Formula	Space group	Theory	N(E) within ~0.2 eV of E_F [states/eV per atom]	Average electron speed at the Fermi level [10⁵ m/s]	Hill shear modulus [GPa]	E_VRH [GPa]	C11 [GPa]	C12 [GPa]	experiment
rock-salt ZrN	Fm-3m	RPBE+SOC	0.348	9.793	142.8	357.1	502.5	106.5	shear modulus = 157 GPa (cubic rocksalt), Young's modulus = 510 GPa (fcc), C11 = 471 GPa (295 K, neutron scattering), C12 = 88 GPa (295 K, neutron scattering)